DFT results

gallium antimonide (GaSb) | DFT-r2SCAN | volume per atom 28.7 Å³/atom
antifluorite Na2S (Fm-3m), -0.8% biaxial strain in the (001) plane | PET-OMat-S (machine-learned potential) | volume per atom 23.4 Å³/atom; vs experiment: unstrained Na2S (Fm-3m): volume 23.39 Å³/atom (diffraction)